First-principles data

In3AlSb4 (space group P3m1)
functional: GGA-PBEsol
remark: doubtful
stiffness matrix element C44: 16.10 GPa
Poisson's ratio (Voigt–Reuss–Hill average): 0.298
HV (empirical estimate): 2.921 GPa
vL (polycrystal): 3.543 km s⁻¹
isotropic aggregate VS: 1.900 km s⁻¹
Debye temperature from elastic constants: 196.4 K

CsBiF6 (space group R-3), -1% biaxial strain in the (0001) plane
functional: PET-OMat-S (machine-learned potential)
ΔE vs. the undeformed cell: 0.279 meV atom⁻¹
average in-plane normal stress (+ tensile, − compressive): -0.210 GPa

TlPbI3 (space group Pm-3m)
functional: PBE+D3
CBM effective mass: 0.14 m_0

hcp Ir (space group P6_3/mmc), +1% biaxial strain in the (0001) plane
functional: LDA
remark: doubtful
average Fermi velocity: 5.264 10⁵ m/s
ΔE vs. the undeformed cell: 5.776 meV atom⁻¹

alpha-GaN
functional: GGA-PBEsol
cell volume per atom: 11.4 Å^3/atom
lab value: volume = 11.52 Å³/atom (diffraction)

Ta2WCo9 (space group R3m), -0.75% uniaxial strain along [11-20]
functional: GGA-PBEsol
electronic DOS in a window of about ±0.4 eV centered on the Fermi energy: 0.969 states/eV per atom
ΔE vs. the undeformed cell: 0.841 meV atom⁻¹
applied uniaxial stress (σ > 0 for tension): -3.066 GPa

TaMoN2 (space group P-6m2)
functional: PET-OMAD-S (machine-learned potential)
cell volume per atom: 10.3 Å^3/atom

cubic BaTiO3 (space group Pm-3m)
functional: r²SCAN
remark: doubtful: it includes the strain energy of another functional's geometry
heat of formation: -3.45 eV atom⁻¹
lab value: BaTiO3 (P4mm): formation enthalpy = -1659.8 kJ/mol (298 K)

wurtzite ZnO (space group P6_3mc)
functional: LDA
stiffness matrix element C33: 232.8 GPa
stiffness matrix element C44: 37.22 GPa
lab value: C33 = 210.9 GPa (zincite, single crystal, 298 K), C44 = 42.47 GPa (single crystal, 300 K)

SnTa2CGe2 (space group I-4m2)
functional: r2SCAN+rVV10
remark: doubtful: it includes the strain energy of another functional's geometry
heat of formation: 0.26 eV atom⁻¹

CuInSSe (space group Cc)
functional: SevenNet-0 (machine-learned potential)
cell volume per atom: 23.5 Å^3/atom

β-NaFeO2-type ZnGeN2, +1.5% biaxial strain in the (001) plane
functional: GGA-PBEsol
remark: doubtful
strain perpendicular to the (001) plane: -0.721 %

vacancy-ordered double perovskite Rb2SnBr6 (space group Fm-3m), -1.5% biaxial strain in the (001) plane
functional: GGA-PBEsol
CBM effective mass: 0.29 m_0

HgAs2O6 (space group P-31m), +1.5% biaxial strain in the (0001) plane
functional: GGA-PBE
computed band gap: 0.32 eV

Ag7In3 (space group P3m1), -0.75% biaxial strain in the (0001) plane
functional: PBE+D3(BJ)
electronic DOS in a window of about ±0.2 eV centered on the Fermi energy: 0.328 states/eV per atom
average in-plane normal stress (+ tensile, − compressive): -1.087 GPa

HoNiAl9 (space group P63/mmc)
functional: GGA-PBE
lattice parameter a: 7.493 angstrom
lattice parameter c: 7.912 angstrom

zinc blende ZnSe (space group F-43m), +2% biaxial strain in the (001) plane
functional: PET-OMat-S+D3(BJ) (machine-learned potential)
ΔE vs. the undeformed cell: 4.007 meV atom⁻¹
average in-plane normal stress (+ tensile, − compressive): 1.382 GPa

MnFePd3Ni3 (space group Amm2)
functional: GGA-PBEsol
electronic DOS in a window of about ±0.2 eV centered on the Fermi energy: 0.671 states/eV per atom
spin polarization near the Fermi level: -44.63 %
max. atomic spin moment ms: 3.512 μ_B

SnSiGe2 (space group P-4m2), +1.5% biaxial strain in the (100) plane
functional: GGA-PBE
cell volume per atom: 26.2 Å^3/atom

MnFeNi6 (space group Fm-3m), -2.25% biaxial strain in the (001) plane
functional: r²SCAN
net magnetic moment μ: 1.33 μB per atom

Fe3Co4PtPd4 (space group Pmm2), -1.5% biaxial strain in the (010) plane
functional: GGA-PBEsol
lattice parameter a: 3.653 angstrom
lattice parameter b: 3.778 angstrom
lattice parameter c: 10.81 angstrom
volumetric mass density: 11.40 g/cc
⟨dNN⟩: 2.548 angstrom
minimum first-shell distance around Pd: 2.510 angstrom

TaPtTe4 (space group P2/m)
functional: SCAN
electronic DOS in a window of about ±0.2 eV centered on the Fermi energy: 0.555 states/eV per atom

MnZn4S5 (space group P3m1), -2.4% biaxial strain in the (11-20) plane, other dimensions held
functional: GGA-PBE
net magnetic moment μ: 0.50 μB per atom

MnRuAs (space group P-62m), at 4.5 GPa
functional: GGA-PBEsol
volume change: -2.261 %

Ge2SnTiO6 (space group P4/mmm)
functional: GGA-PBE
cell volume per atom: 12.6 Å^3/atom

Ga2Al3Sb5 (space group R3m)
functional: BLYP
heat of formation: -0.35 eV atom⁻¹

ZrTiSi4 (space group Pmmn), +3% biaxial strain in the (010) plane, other dimensions held
functional: r²SCAN
electronic DOS in a window of about ±0.4 eV centered on the Fermi energy: 0.273 states/eV per atom
ΔE vs. the undeformed cell: 23.74 meV atom⁻¹
average in-plane normal stress (+ tensile, − compressive): 7.818 GPa

CaPbTi2O6 (space group P4mm), -1.2% uniaxial strain along [110]
functional: PET-OMAD-S (machine-learned potential)
cell volume per atom: 12.1 Å^3/atom

Sc2InGa2N5 (space group R-3m)
functional: GGA-PBE
remark: doubtful: it includes the strain energy of another functional's geometry
heat of formation: -0.68 eV atom⁻¹

TiCrC2 (space group R-3m), +3% uniaxial strain along [11-20], other dimensions held
functional: GGA-PBE
remark: doubtful
⟨dNN⟩: 2.076 angstrom
minimum first-shell distance around Cr: 2.056 angstrom
maximum distance from Cr to its first-shell neighbors: 2.093 angstrom

BVO4 (space group I-4), at 2 GPa
functional: MS2
remark: doubtful
harmonic mean of the directional hole effective masses: 3.150 m_0

BaPbSn2O6 (space group Cm)
functional: mBJ
computed lowest direct band-gap energy E_dir: 3.406 eV